DFT results

InGaN2 (P3m1, No. 156) (+1.5% biaxial strain in the (0001) plane) was studied in DFT (LDA), where its a-axis lattice constant equals 3.374 Å, its c equals 5.410 Å, its crystallographic density Dx equals 6.618 g/cm^3, its mean nearest-neighbour distance equals 1.987 Å, its shortest In–X distance (X in the first shell) equals 2.097 Å and its maximum distance from In to its first-shell neighbors equals 2.158 Å. SnF2Br2 (Cmmm, No. 65) (+2.4% biaxial strain in the (010) plane) was studied in r2SCAN+D3(BJ), where its a-axis lattice constant equals 4.278 Å, its unit cell dimension b equals 15.72 Å, its c equals 4.275 Å, its crystallographic density Dx equals 3.657 g/cm^3, its mean nearest-neighbour distance equals 2.257 Å and its shortest Sn–X distance (X in the first shell) equals 2.137 Å. Within DFT-PBEsol, CuBiO3 (R-3c, No. 167) (at 6 GPa) is found to have an a-axis lattice constant of 5.490 Å, a c of 14.26 Å, a crystallographic density Dx of 8.579 g/cm^3 and a mean nearest-neighbour distance of 1.932 Å. Within rev-vdW-DF2, MoVTe4 (P-6m2) (-1.5% biaxial strain in the (0001) plane) is found to have an a-axis lattice constant of 3.505 Å, a c of 13.95 Å, a crystallographic density Dx of 7.354 g/cm^3, a mean nearest-neighbour distance of 2.707 Å, a shortest Te–X distance (X in the first shell) of 2.688 Å and a maximum distance from Te to its first-shell neighbors of 2.726 Å. SnMoS4 (P3m1) was studied in rev-vdW-DF2, where its a-axis lattice constant equals 3.473 Å, its c equals 11.72 Å, its crystallographic density Dx equals 4.653 g/cm^3, its mean nearest-neighbour distance equals 2.502 Å, its shortest Sn–X distance (X in the first shell) equals 2.537 Å and its maximum distance from Sn to its first-shell neighbors equals 2.539 Å. Ge5Si3 (P3m1, No. 156) was studied in DFT-PBEsol, where its a-axis lattice constant equals 3.933 Å, its c equals 12.91 Å, its crystallographic density Dx equals 4.295 g/cm^3, its mean nearest-neighbour distance equals 2.400 Å, its shortest Ge–X distance (X in the first shell) equals 2.389 Å and its maximum distance from Ge to its first-shell neighbors equals 2.468 Å. Within DFT-PBE, wurtzite CdTe (P63mc) is found to have an a-axis lattice constant of 4.682 Å, a c of 7.677 Å, a crystallographic density Dx of 5.469 g/cm^3 and a mean nearest-neighbour distance of 2.870 Å. When CdTe (P63mc) is measured, a = 4.57, c = 7.47 Å (hexagonal) and the density is 5.9 g/cm³ (wurtzite, 300 K). Within DFT-PBE, B5N2As3 (Imm2, No. 44) (at 4 GPa) is found to have an a-axis lattice constant of 3.068 Å, a unit cell dimension b of 15.19 Å, a c of 4.355 Å, a crystallographic density Dx of 5.021 g/cm^3, a mean nearest-neighbour distance of 1.747 Å and a shortest B–X distance (X in the first shell) of 1.571 Å. Mn2Pd3Ag3 (I4mm) (+0.75% uniaxial strain along [001]) was studied in DFT-PBE, where its a-axis lattice constant equals 3.986 Å, its c equals 16.22 Å, its crystallographic density Dx equals 9.700 g/cm^3, its mean nearest-neighbour distance equals 2.770 Å, its shortest Mn–X distance (X in the first shell) equals 2.721 Å and its maximum distance from Mn to its first-shell neighbors equals 2.992 Å. In2GaAlSb4 (Pm, No. 6) (+0.8% biaxial strain in the (100) plane) was studied in DFT-PBEsol, where its a-axis lattice constant equals 6.256 Å, its unit cell dimension b equals 4.512 Å, its c equals 9.036 Å, its crystallographic density Dx equals 5.295 g/cm^3, its mean nearest-neighbour distance equals 2.700 Å and its shortest Sb–X distance (X in the first shell) equals 2.653 Å. In3Al2As2Sb3 (Imm2, No. 44) (-0.75% biaxial strain in the (001) plane) was studied in DFT-PBE, where its a-axis lattice constant equals 4.410 Å, its unit cell dimension b equals 4.412 Å, its c equals 31.55 Å, its crystallographic density Dx equals 4.942 g/cm^3, its mean nearest-neighbour distance equals 2.674 Å and its shortest As–X distance (X in the first shell) equals 2.551 Å. Within DFT-PBEsol, Fe2CoNi2 (R-3m, No. 166) is found to have an a-axis lattice constant of 2.474 Å, a c of 30.29 Å, a crystallographic density Dx of 8.938 g/cm^3 and a mean nearest-neighbour distance of 2.461 Å. Within DFT-PBEsol, Ta2MoLi (Fm-3m) is found to have an a-axis lattice constant of 6.345 Å, a crystallographic density Dx of 12.09 g/cm^3 and a mean nearest-neighbour distance of 2.747 Å. cubic perovskite PbSnO3 (at 9 GPa) was studied in DFT-PBE, where its a-axis lattice constant equals 4.042 Å, its crystallographic density Dx equals 9.400 g/cm^3, its mean nearest-neighbour distance equals 2.189 Å, its shortest Sn–X distance (X in the first shell) equals 2.021 Å, its maximum distance from Sn to its first-shell neighbors equals 2.021 Å and its ΔV/V0 equals -5.197 %. Experiment gives PbSnO3 (phase not stated) at ambient pressure a density of 8.1 g/cm³. Within DFT-PBE, Ge2COS (Cc) (-1.5% biaxial strain in the (001) plane) is found to have an a-axis lattice constant of 9.617 Å, a unit cell dimension b of 6.401 Å, a c of 5.757 Å, a crystallographic density Dx of 3.850 g/cm^3, a mean nearest-neighbour distance of 1.914 Å and a shortest C–X distance (X in the first shell) of 1.859 Å. Within DFT-r2SCAN, T2-V5B2Si is found to have an a-axis lattice constant of 5.758 Å, a c of 10.71 Å, a crystallographic density Dx of 5.696 g/cm^3, a mean nearest-neighbour distance of 2.177 Å, a shortest V–X distance (X in the first shell) of 2.224 Å and a maximum distance from V to its first-shell neighbors of 2.677 Å. Experimentally, it has a = 5.81, c = 10.79 Å (T2, X-ray powder diffraction). V2Sb3O8 (C2/c, No. 15) was studied in PBE+U, where its a-axis lattice constant equals 12.77 Å, its unit cell dimension b equals 5.121 Å, its c equals 11.31 Å and its conventional unit cell angle β equals 98.00 degrees. Within DFT-PBEsol, Ca2SnZrO6 (Fm-3m) (at 5 GPa) is found to have an a-axis lattice constant of 8.038 Å, a crystallographic density Dx of 4.938 g/cm^3, a mean nearest-neighbour distance of 2.169 Å, a shortest Zr–X distance (X in the first shell) of 2.021 Å, a maximum distance from Zr to its first-shell neighbors of 2.021 Å and a ΔV/V0 of -2.795 %. MoSeTe (P-3m1, No. 164) was studied in PBE+D3(BJ), where its a-axis lattice constant equals 3.386 Å, its c equals 13.22 Å, its crystallographic density Dx equals 7.652 g/cm^3 and its mean nearest-neighbour distance equals 2.597 Å. CSi3 (P3m1, No. 156) (-0.5% uniaxial strain along [0001]) was studied in DFT-PBE, where its a-axis lattice constant equals 3.416 Å, its c equals 5.872 Å, its crystallographic density Dx equals 2.694 g/cm^3, its mean nearest-neighbour distance equals 2.031 Å, its shortest Si–X distance (X in the first shell) equals 1.921 Å and its maximum distance from Si to its first-shell neighbors equals 2.352 Å. DyNiSn (Pnma, No. 62) was studied in DFT-PBE, where its a-axis lattice constant equals 7.135 Å, its unit cell dimension b equals 4.460 Å and its c equals 7.666 Å. When DyNiSn (Pnma) is measured, a = 7.112, b = 4.439, c = 7.656 Å (X-ray powder diffraction, on the paper's own axes). Within DFT-r2SCAN, HfTa2NbO8 (Imm2, No. 44) is found to have an a-axis lattice constant of 6.804 Å, a unit cell dimension b of 6.939 Å, a c of 6.088 Å, a crystallographic density Dx of 8.796 g/cm^3, a mean nearest-neighbour distance of 2.014 Å and a shortest Nb–X distance (X in the first shell) of 2.014 Å. GaAlBi2 (P3m1) (+2% biaxial strain in the (0001) plane) was studied in DFT-PBEsol, where its a-axis lattice constant equals 4.560 Å, its c equals 7.284 Å, its crystallographic density Dx equals 6.516 g/cm^3, its mean nearest-neighbour distance equals 2.763 Å, its shortest Bi–X distance (X in the first shell) equals 2.755 Å and its maximum distance from Bi to its first-shell neighbors equals 2.776 Å. Within DFT-PBE, CrFe4As2 (P42/mnm) is found to have an a-axis lattice constant of 6.874 Å and a c of 3.866 Å.